DFT results

According to optB86b-vdW, a sheet of WMoS3Se (+2% uniaxial strain in its plane, at right angles to a shortest lattice vector) (remark: doubtful) has an ionization energy of 6.03 eV.
According to PET-OMat-S (machine-learned potential), AlBiTe (space group Pnma) (remark: doubtful: it relaxed to a cell whose proportions differ from the given one's by over 8%) has a lowest optical phonon at the zone centre (negative if imaginary) of 23.85 cm⁻¹.
At the r²SCAN level, tetragonal PbCs$_{2}$F$_{2}$Br$_{4}$ (space group I4/mmm) (with the lattice vectors of Cs$_{2}$PbF$_{2}$Cl$_{4}$) shows a mean electron effective mass of 0.37 m_e.
According to GGA-PBEsol, tetragonal VBaSe$_{2}$H (space group P4/mmm) (remark: not the ground state) has a density of states within about 0.4 eV of the Fermi level of 0.695 states/eV per atom and a largest spin moment on one atom of 1.609 μB.
At the AM05 level, tetragonal AlInRh$_{2}$Fe$_{2}$Ti$_{2}$ (space group P-4m2) (remark: doubtful: it includes the strain energy of another functional's geometry) shows a formation energy of -0.59 eV/atom.
According to SevenNet-0 (machine-learned potential), hexagonal Sc$_{2}$TlRbTe$_{4}$ (space group P-6m2) has a lowest optical phonon at the zone centre (negative if imaginary) of 24.22 cm⁻¹.
According to GGA-PBEsol, Pb3Hg2Se2Te3 (space group R3m) (remark: doubtful: the gap is so narrow that the bands may be crossed or inverted) has a theoretical smallest direct gap of 0.572 eV.
According to GGA-PBEsol, cubic AlIr$_{2}$Ti (space group Fm-3m) (remark: doubtful: the cell is unstable against strain in DFT) has an elastic constant C11 of 12.66 GPa, an elastic constant C12 of 361.1 GPa and an elastic constant C44 of 114.2 GPa.
According to OFR2, trigonal Ga$_{2}$In$_{4}$N$_{5}$As (space group P3m1) has a density of states within about 0.4 eV of the Fermi level of 0.193 states/eV per atom.
At the GW (G0W0 from PBEsol) level, monoclinic Ti$_{3}$Sr$_{2}$O$_{8}$ (space group C2/m) shows a theoretical smallest direct gap of 5.069 eV.
At the vdW-DF3-opt2 level, tetragonal Cu$_{2}$Sc$_{2}$Ba$_{3}$O$_{5}$S$_{2}$ (space group I4/mmm) shows a theoretical smallest direct gap of 1.684 eV. Measurements on it find a band gap of 3.27 eV (powder, diffuse reflectance).
At the DFT-LDA level, rhombohedral HgNa$_{4}$P$_{2}$ (space group R-3m) (+0.75% uniaxial strain parallel to [0001]) shows a mean electron effective mass of 0.20 m_e.